First-principles data

Q: What does HSE06 give for BaSr2Ca3 (P4/mmm)?
A: The volume is 52 Å³ per atom.

Task: estimate the SevenNet-0 (machine-learned potential) result for Na3TiCo2O6 (C2/m).
Answer: volume 11 Å³ per atom

Q: What does HSE06 give for Ag2Ga2GeO6 (C2/m) (at 3 GPa)?
A: The volume is 12 Å³ per atom.

Q: What does PET-MAD-S 1.6 (machine-learned potential) give for CuGe2Sb3 (Imm2)?
A: The volume is 28 Å³ per atom.

Q: What does HSE06 give for Hf3TiIn (Imm2) (+3% uniaxial strain along [100])?
A: The volume is 21 Å³ per atom.

Task: estimate the r2SCAN result for ScPb (Cmcm).
Answer: volume 25 Å³ per atom

Task: estimate the r2SCAN result for K2YCoO4 (Pm).
Answer: volume 15 Å³ per atom

Q: What does MS1 give for TiGeO4 (I41/a)?
A: The volume is 10 Å³ per atom.

Q: What does PBEsol give for bismuth niobate (C2/c)?
A: The volume is 13 Å³ per atom.
Measurements on BiNbO4 (P-1) find a volume of 13.55 Å³/atom (diffraction).

Task: estimate the HSE06 result for Ag2CdZrS4 (I-42m).
Answer: volume 25 Å³ per atom

Q: What does PBEsol give for Ca2LaSc (P4mm)?
A: The volume is 34 Å³ per atom.

Task: estimate the HSE06 result for V2SiMoC4 (P3m1).
Answer: volume 11 Å³ per atom

Task: estimate the OFR2 result for V5Mo (P-3m1) (+2.4% biaxial strain in the (0001) plane).
Answer: volume 14 Å³ per atom

Q: What does r2SCAN give for Nb2Ru (I4/mmm)?
A: The volume is 17 Å³ per atom.

Task: estimate the PET-OMAD-S (machine-learned potential) result for MoV2C2 (R-3m).
Answer: volume 10 Å³ per atom

Q: What does r2SCAN give for NiAs-type magnesium selenide (+3% biaxial strain in the (0001) plane)?
A: The volume is 21 Å³ per atom.